First-principles data

Compound	Symmetry	Case	Functional	Remark	top zone-centre optical mode [cm⁻¹]	lab value
MgZn2S2Se	P3m1	-	PET-MAD-S 1.6 (machine-learned potential)	without LO-TO splitting	362	-
Al1 Ca3 N3	P4/mmm	uniaxial [001] strain of -1%	DFT (PBEsol)	without LO-TO splitting	957	-
Be1 Cd1 Se1 Te1	Pmm2	+1.5% (100) biaxial strain, out-of-plane dimension fixed	optPBE-vdW	without LO-TO splitting	431	-
Ca1 Pd7	Fm-3m	-	HSE06 hybrid DFT	without LO-TO splitting	252	-
C15 LaPt2	Fd-3m	-	HSE06 hybrid DFT	without LO-TO splitting	201	-
delafossite LaCuO2	-	-1.2% equibiaxial strain in (0001)	rev-vdW-DF2	without LO-TO splitting	628	unstrained LaCuO2 (3-layer polytype, R-3m): highest zone-centre phonon 652 cm⁻¹ (powder, Raman)
As1 K1 Sn1	P3m1	-	DFT-LDA	without LO-TO splitting	217	-
Pt1 S1 Se3 Zr1	P3m1	+1.5% equibiaxial strain in (0001)	r2SCAN+D3(BJ)	without LO-TO splitting	309	-
C2 Si3 Sn5	R3m	-	DFT (PBEsol)	without LO-TO splitting	653	-
3R-AgInO2	-	uniaxial [1-100] strain of -2.4%	DFT-LDA	without LO-TO splitting	630	unstrained AgInO2 (3-layer polytype, R-3m): highest zone-centre phonon 614 cm⁻¹ (powder, Raman)
Mo1 Ni1	Pmma	+4.5% [001]/[100] shear strain	HSE06 hybrid DFT	without LO-TO splitting	267	-
stannite Cu2ZnGeSe4	I-42m	-	PET-MAD-S 1.6 (machine-learned potential)	without LO-TO splitting	248	-
Ag1 Cu7	P4/mmm	-	EAM (force field)	without LO-TO splitting	260	-
Ba2AlNbO6	Fm-3m	-	SevenNet-l3i5 (machine-learned potential)	without LO-TO splitting	731	-
Au1 K1 Na1 P1	Ama2	-	DFT (PBEsol)	without LO-TO splitting	333	-
Co2NbSi2	I4/mmm	on the lattice of Co2HfSi2	r2SCAN meta-GGA	without LO-TO splitting	544	-
Sr2Ca4TeSe5	C2	+1.12% shear strain between [100] and [010]	r2SCAN meta-GGA	without LO-TO splitting	228	-
As3 P1 Te6	Pm	-	PET-OMat-S+D3(BJ) (machine-learned potential)	without LO-TO splitting	259	-
In1 Lu1 Nb2 O8	Cm	-	HSE06 hybrid DFT	without LO-TO splitting	897	-
anatase TiO2	I4_1/amd	+4.5% [001]/[100] shear strain	DFT (PBEsol)	without LO-TO splitting	622	unstrained TiO2 (anatase, I41/amd): highest zone-centre phonon 639 cm⁻¹ (powder, Raman)
Al3 In1 P2 Sb2	P3m1	uniaxial [1-100] strain of +1%	HSE06 hybrid DFT	without LO-TO splitting	440	-
Ag3 Pd1	Pm-3m	-	r2SCAN meta-GGA	without LO-TO splitting	178	-
K1 O3 Ta1	Pm-3m	under uniaxial strain of +2.4% in the [001] direction, other dimensions fixed	r2SCAN meta-GGA	without LO-TO splitting	520	unstrained K1 O3 Ta1 (Pm-3m): highest zone-centre phonon 543 cm⁻¹ (powder, 300 K, infrared reflectivity)
Sb1 Se1 Y2	R-3m	-	r2SCAN meta-GGA	without LO-TO splitting	188	-